SCAN0 predicts that Rb2KIrO6 in Fm-3m has a calculated smallest direct gap of 2.157 eV and a median ħω of optical transitions of 3.732 eV.
rSCAN gives trigonal ZrMgTeO6 in P312, #149 (+3% biaxial strain in the (11-20) plane) a calculated smallest direct gap of 3.245 eV.
vdW-DF3-opt2 gives tetragonal AlAg2BO4 in I-4, #82 a calculated smallest direct gap of 1.150 eV.
DFT-HSE06 gives rocksalt GaN in Fm-3m, #225 a calculated smallest direct gap of 4.099 eV. Measurements on GaN (P63mc) find a band gap of 3.36 eV (bulk).
DFT-PBEsol predicts that monoclinic Li2Rb2GeO4 in C2/m, #12 has a calculated smallest direct gap of 2.921 eV.
TASK gives trigonal ZnCdSSe in P3m1, #156 (-2.4% biaxial strain in the (0001) plane) a calculated smallest direct gap of 2.559 eV. When Cd0.5Zn0.5S0.5Se0.5 (wurtzite, P63mc) is measured, the band gap is 2.45 eV (film, 300 K, optical transmission).
WC gives Na2SrSnCl6 in R3 a calculated smallest direct gap of 3.767 eV.
r2SCAN50+SOC predicts that monoclinic Cd2PbSnSeTe3 in Pm, #6 has a calculated smallest direct gap of 2.849 eV.
DFT-HSE06 predicts that tetragonal LuSbO4 in I41/a, #88 (on the lattice of LaSbO4) has a calculated smallest direct gap of 3.632 eV.
DFT-HSE06 predicts that orthorhombic AuKO2 in Cmcm, #63 (-1.5% biaxial strain in the (001) plane) has a calculated smallest direct gap of 3.707 eV.
DFT-PBEsol predicts that rhombohedral AuRb2Br in R-3m, #166 (on the lattice of Rb2AuCl) has a calculated smallest direct gap of 3.002 eV.
r2SCAN+rVV10 predicts that monoclinic RbCsH4N2 in Pm, #6 has a calculated smallest direct gap of 2.535 eV.